First-principles data

Task: estimate the DFT-PBEsol result for a fluorite-type F2Sr(110) slab (slab thickness = 8.0 Å) (remark: doubtful: it includes the strain energy of another functional's geometry).
Answer: surface energy γ 0.57 J/m2
Experimentally, F2Sr (fluorite, Fm-3m) has a surface energy of 0.356 J/m² (controlled cleavage).

Task: estimate the DFT-HSE06 result for a Pb2Se3Sn(100) slab (Immm) (slab thickness = 4.3 Å).
Answer: calculated minimum direct band gap 2.171 eV
Experimentally, Pb2Se3Sn (alloy, Fm-3m) has a band gap of 0.1 eV (film, doped, 2 K, infrared Landau-level magneto-spectroscopy).

Q: What does DFT-r2SCAN give for the (010) surface of HfTa2NbO8 (Imm2) (3.5 Å film)?
A: The mean density of states in a window of roughly ±0.2 eV centred on EF is 0.358 states/eV per atom.

Task: estimate the DFT-PBE result for a CoHfNiSi2(100) slab (I-4m2) (slab thickness = 5.6 Å).
Answer: magnetic moment per atom 0.06 μB per atom

Task: estimate the DFT (LDA) result for an ordered Mg0.5Zn0.5O(11-20) slab (P3m1) (slab thickness = 8.2 Å).
Answer: calculated band gap Eg 2.01 eV
When Mg0.5Zn0.5O (alloy) is measured, the band gap is 4.5 eV (film).

Q: What does rSCAN give for a P_S center (site 2 of 3) in NbS3SeW (Pmm2) (x_P = 16.7%)?
A: The mean density of states in a window of roughly ±0.4 eV centred on EF is 0.448 states/eV per atom.

Q: What does DFT-r2SCAN give for a neutral W vacancy (next to 8 Mo) in W4Mo3 (I4/mmm) (35-atom cell)?
A: The average nearest-neighbor outward relaxation at the defect site is -0.012 Å and the max. displacement of host atoms is 0.023 Å.

Task: estimate the PBE+D3(BJ) result for a Pb_Al center in ordered InAl0.5Ga0.5O3 (R3) (substituted fraction x = 1/4) (remark: doubtful).
Answer: net spin magnetic moment per cell 0.480 μ_B and largest local magnetic moment (spin contribution) 0.111 μ_B

Task: estimate the DFT-PBE result for an In_Ge center in ordered Si0.75Ge0.25C (P-43m) (substituted fraction x = 1/4).
Answer: calculated widest band gap in the vicinity of the Fermi level 1.646 eV and calculated energy gap between occupied and unoccupied states 0.000 eV

Task: estimate the DFT-HSE06 result for an ordered In0.6Ga0.4P0.4As0.6(11-20) slab (R3m) (slab thickness = 6.2 Å).
Answer: electron affinity χ 4.42 eV

Task: estimate the PET-MAD-S 1.6 (machine-learned potential) result for a Bi_Se center (site 2 of 6) in ordered TaSe1.5Te0.5 (P3m1) (substituted fraction x = 1/18) (remark: doubtful: it includes the strain energy of another functional's geometry).
Answer: substitution energy 1.96 eV

Task: estimate the DFT-PBEsol result for a Cs_K⁰ center in ordered Cs0.5K0.5HF2 (I422) (32-atom simulation cell, -1.5% equibiaxial strain parallel to (001)).
Answer: calculated widest band gap in the vicinity of the Fermi level 6.639 eV and calculated energy gap between occupied and unoccupied states 6.639 eV

Task: estimate the HSEsol result for the (010) surface of Y2ScGaN4 (Cm) (8.1 Å film).
Answer: electron affinity χ 2.57 eV

Q: What does PBEsol+D3 give for a 2D sheet of ordered In0.5Ga0.5Se0.75S0.25 (remark: doubtful: it includes the strain energy of another functional's geometry)?
A: The formation energy per atom is -0.49 eV atom⁻¹.

Q: What does r2SCAN+D3(BJ) give for a V_Ta⁰ center in Se4TaW (P-3m1) (36-site supercell)?
A: The average nearest-neighbor outward relaxation at the defect site is -0.046 Å and the max. displacement of host atoms is 0.054 Å.

Task: estimate the PBE+D3(BJ) result for a V_S⁰ center (next to 3 In) in ordered In0.5Ga0.5S (P-6m2) (32-atom simulation cell, with respect to the elemental phases).
Answer: formation enthalpy 2.06 eV